First-principles data

Task: estimate the PET-MAD-S 1.6 (machine-learned potential) result for cubic MoPdTiZr in F-43m (remark: without LO-TO splitting).
Answer: highest Γ-point phonon frequency 228 cm^-1

Q: What does PET-OMat-S (machine-learned potential) give for monoclinic AgAs3Sn2 in Cc (remark: without LO-TO splitting)?
A: The highest Γ-point phonon frequency is 211 cm^-1.

Q: What does PET-OMat-S (machine-learned potential) give for Ag5InSb in P4/mmm (remark: without LO-TO splitting)?
A: The highest Γ-point phonon frequency is 134 cm^-1.

Task: estimate the r²SCAN result for La2ZrScGe2 in Immm (remark: without LO-TO splitting).
Answer: highest Γ-point phonon frequency 234 cm^-1

Q: What does r²SCAN give for LaCr2Si2C in P4/mmm (+1% uniaxial strain along [001], other dimensions held) (remark: without LO-TO splitting)?
A: The highest Γ-point phonon frequency is 501 cm^-1.

Q: What does PET-OMat-S (machine-learned potential) give for MoSi2-type Ti2Pd in I4/mmm (remark: without LO-TO splitting)?
A: The highest Γ-point phonon frequency is 310 cm^-1.

Task: estimate the PET-OMat-S (machine-learned potential) result for Pt5Tl in Cmmm (remark: without LO-TO splitting).
Answer: highest Γ-point phonon frequency 162 cm^-1

Q: What does DFT-LDA give for tetragonal As2Ga4PSb in P-4m2 (remark: without LO-TO splitting)?
A: The highest Γ-point phonon frequency is 351 cm^-1.

Q: What does optPBE-vdW give for tetragonal AgPdY2 in P4/mmm (+2% biaxial strain in the (110) plane, other dimensions held) (remark: without LO-TO splitting)?
A: The highest Γ-point phonon frequency is 153 cm^-1.

Task: estimate the PET-OMat-S (machine-learned potential) result for SrAu2GeS2Se2 in C2 (on the lattice of SrAg2GeS2Se2) (remark: without LO-TO splitting).
Answer: highest Γ-point phonon frequency 347 cm^-1

Q: What does GGA-PBEsol give for tetragonal NbPdTa in P4/nmm (remark: without LO-TO splitting)?
A: The highest Γ-point phonon frequency is 252 cm^-1.

Q: What does HSE give for tetragonal HfZnZr in I4mm (on the lattice of ZrTiZn) (remark: without LO-TO splitting)?
A: The highest Γ-point phonon frequency is 221 cm^-1.

Q: What does r²SCAN give for tetragonal Ga2MgSe4 in P-42m (remark: without LO-TO splitting)?
A: The highest Γ-point phonon frequency is 300 cm^-1.

Q: What does GGA-PBEsol give for cubic CsO3Ta in Pm-3m (remark: without LO-TO splitting)?
A: The highest Γ-point phonon frequency is 422 cm^-1.

Task: estimate the GGA-PBEsol result for monoclinic AlBGaInP4 in Pm (-1.2% uniaxial strain along [001]) (remark: without LO-TO splitting).
Answer: highest Γ-point phonon frequency 636 cm^-1

Q: What does rVV10 give for monoclinic Se4SnTi in C2/m (+2.4% biaxial strain in the (100) plane, other dimensions held) (remark: without LO-TO splitting)?
A: The highest Γ-point phonon frequency is 239 cm^-1.

Task: estimate the GGA-PBEsol result for tetragonal GaNbO4 in I-4m2 (remark: without LO-TO splitting).
Answer: highest Γ-point phonon frequency 668 cm^-1

Q: What does SevenNet-l3i5 (machine-learned potential) give for CoBiS in Pmn21 (+2.25% biaxial strain in the (010) plane) (remark: without LO-TO splitting)?
A: The highest Γ-point phonon frequency is 256 cm^-1.

Task: estimate the GGA-PBEsol result for tetragonal Al2As3B in I-4m2 (+0.75% biaxial strain in the (001) plane) (remark: without LO-TO splitting).
Answer: highest Γ-point phonon frequency 575 cm^-1

Q: What does PET-MAD-S 1.6 (machine-learned potential) give for Hg3S2Se in Imm2 (remark: without LO-TO splitting)?
A: The highest Γ-point phonon frequency is 266 cm^-1.

Q: What does HSE give for monoclinic Ge5Si3 in Cm (+2% biaxial strain in the (010) plane) (remark: without LO-TO splitting)?
A: The highest Γ-point phonon frequency is 406 cm^-1.

Q: What does PET-MAD-S 1.6 (machine-learned potential) give for rhombohedral Hg3MgSeTe3 in R3m (remark: without LO-TO splitting)?
A: The highest Γ-point phonon frequency is 268 cm^-1.

Task: estimate the PET-OMAD-S (machine-learned potential) result for orthorhombic Cd4HgSSe4 in Imm2 (remark: without LO-TO splitting).
Answer: highest Γ-point phonon frequency 252 cm^-1

Experimentally, MgS (Fm-3m) at ambient pressure has a highest zone-centre phonon of 240 cm⁻¹ (infrared spectroscopy).
Task: estimate the GGA-PBEsol result for hexagonal MgS in P6_3mc (at 10 GPa) (remark: without LO-TO splitting).
Answer: highest Γ-point phonon frequency 480 cm^-1

Task: estimate the GGA-PBEsol result for orthorhombic Au3Ta in Pmmn (remark: without LO-TO splitting).
Answer: highest Γ-point phonon frequency 171 cm^-1

Q: What does rVV10 give for monoclinic Mo3S5Se in Cm (remark: without LO-TO splitting)?
A: The highest Γ-point phonon frequency is 427 cm^-1.

Task: estimate the r²SCAN result for monoclinic HRbS in P2_1/m (remark: without LO-TO splitting).
Answer: highest Γ-point phonon frequency 2657 cm^-1

Q: What does MACE-MPA-0 (machine-learned potential) give for orthorhombic GePb2Sn in Pmm2 (at 4.5 GPa) (remark: doubtful: it relaxed to a cell whose proportions differ from the given one's by over 8%; without LO-TO splitting)?
A: The highest Γ-point phonon frequency is 222 cm^-1.

Q: What does r²SCAN give for La2CoNiO6 in R-3 (+3.6% shear strain between [11-20] and [1-100]) (remark: without LO-TO splitting)?
A: The highest Γ-point phonon frequency is 589 cm^-1.

Q: What does HSE give for trigonal Ba3OS2 in P-3m1 (+2.4% uniaxial strain along [1-100], other dimensions held) (remark: without LO-TO splitting)?
A: The highest Γ-point phonon frequency is 296 cm^-1.

Q: What does HSE give for cubic F6HfTa in Fm-3m (on the lattice of HfVF6) (remark: doubtful: a missing or small moment may come from starting with too little spin, or none; without LO-TO splitting)?
A: The highest Γ-point phonon frequency is 979 cm^-1.

Task: estimate the r²SCAN result for Rb2SrMgBi2 in P-4m2 (on the lattice of Cs2SrMgBi2) (remark: without LO-TO splitting).
Answer: highest Γ-point phonon frequency 170 cm^-1